First-principles data

With HSE06 hybrid DFT, we obtain for a (101)-oriented Y5Pd4In surface [P4/mmm, tetragonal] (3.4-Å-thick slab) an E_vac − EF of 3.36 eV.
With DFT (PBEsol), we obtain for neutral tin on the copper site (Sn_Cu) (site 1 of 2) in AgCu4AuSn2 [Amm2, orthorhombic] (32-atom simulation cell, with respect to the elemental phases) a formation energy E_f of 1.23 eV.
With PBEsol+SOC, we obtain for Li substituting for Ge (site 2 of 2) in Ge2ZrTiO6 [R3m] (1 in 6) (remark: doubtful) a total spin magnetic moment of the cell of 0.125 Bohr magnetons and a largest on-site spin moment of 0.046 Bohr magnetons.
With PBEsol+DMFT, we obtain for majindeite (Mg2Mo3O8) a maximum PM-phase persistent d-shell moment of 0.000 Bohr magnetons and a maximum short-time (τ = 0) d-shell moment of 1.577 Bohr magnetons.
Calculations on HfZr3Se4H8 [R3m] with TASK (remark: doubtful) yield an electron effective mass m* of 0.50 m_0.
With HISS, we obtain for platinum replacing aluminum (Pt_Al) (site 3 of 3) in WAl5 [P6322, hexagonal] (1/30 substitution) a DOS within ~0.4 eV of EF of 0.142 states/eV per atom.
With r²SCAN+rVV10, we obtain for a (11-20)-oriented Ni2CuAl4 surface [R3m, rhombohedral] (5.5-Å-thick slab) a specific surface energy of 1.68 J/m^2.
Calculations on the (010) surface of CdS [Pmmn] (19.1 Å film) with HSEsol+SOC yield a computed band gap of 2.27 eV. When bulk CdS (greenockite, P63mc) is measured, the band gap is 2.4 eV.
With MACE-MPA-0 (machine-learned potential), we obtain for a (100)-oriented BaSrAl2 surface [Cmcm, orthorhombic] (9.0-Å-thick slab) a specific surface energy of 0.49 J/m^2.
Calculations on a (010)-oriented Ba2ZnSn surface [P21/m, monoclinic] (7.2-Å-thick slab) with DFT (PBEsol) yield an EA of 1.84 eV.
With HSE06 hybrid DFT, we obtain for indium replacing germanium (In_Ge) in Ag2GeSSe2 [Cmc21, orthorhombic] (1/6 substitution) (remark: doubtful: it includes the strain energy of another functional's geometry) an energy of substitution of 0.05 eV.
Calculations on Cs2Rb2RhO4 [Cm, monoclinic] with vdW-DF-cx yield an atomic volume of 22.1 Å3/atom.
With r2SCAN meta-GGA, we obtain for La4PTe3 [C2/m, monoclinic] an atomic volume of 32.5 Å3/atom.
With DFT (PBEsol), we obtain for a (001)-oriented Ta4Nb surface [I4/m, tetragonal] (8.2-Å-thick slab) (remark: doubtful) a DOS within ~0.2 eV of EF of 0.761 states/eV per atom.
With BEEF-vdW, we obtain for SrH2S2 [P-3m1, trigonal] a direction-averaged hole mass mh (harmonic mean) of 1.045 m_0.
Calculations on cadmium germanium phosphide chalcopyrite with GAM yield a computed largest energy gap near the Fermi level of 1.290 eV and a computed energy separation between the highest filled and lowest empty states of 1.290 eV. Experiment gives CdGeP2 (I-42d) a band gap of 1.8 eV.